Simulation summary

With HSE06, we obtain for CsCl-type SnTe (P = 2 GPa) a V/N of 27.3 Å³/atom. When SnTe (Fm-3m) at ambient pressure is measured, the volume is 31.55 Å³/atom (diffraction).
Calculations on Ti2HfMoSe8 [Cm] with rVV10 yield an electronic DOS in a window of about ±0.4 eV centered on the Fermi energy of 0.550 states/eV per atom.
Calculations on Zn4CuPt [No. 12] with r²SCAN yield a bulk modulus of 138 GPa.
Calculations on V3Cr [No. 129] with HISS+SOC yield an electronic DOS in a window of about ±0.2 eV centered on the Fermi energy of 0.885 states/eV per atom.
With MS1, we obtain for RuLaC2 [No. 38] (remark: doubtful: it includes the strain energy of another functional's geometry) a total energy with respect to the Cmcm structure of 49.78 meV/atom.
With PET-OMat-S (machine-learned potential), we obtain for Mn13Co2 [C2/m] (remark: without LO-TO splitting) a highest optical phonon frequency at Γ of 261 cm⁻¹.
Calculations on Ag2O [R-3m] (+3.6% biaxial strain in the (0001) plane) with PET-MAD-S 1.6 (machine-learned potential) yield a V/N of 14.6 Å³/atom. In the lab, unstrained Ag2O (Pn-3m) shows a volume of 17.98 Å³/atom (diffraction).
Calculations on Ruddlesden-Popper TiSr2O4 [No. 139] (+3% [110]/[001] shear strain) with r²SCAN yield a calculated bandgap energy of 2.42 eV. In the lab, unstrained TiSr2O4 (I4/mmm) shows a band gap of 3.52 eV (powder, 295 K, diffuse reflectance).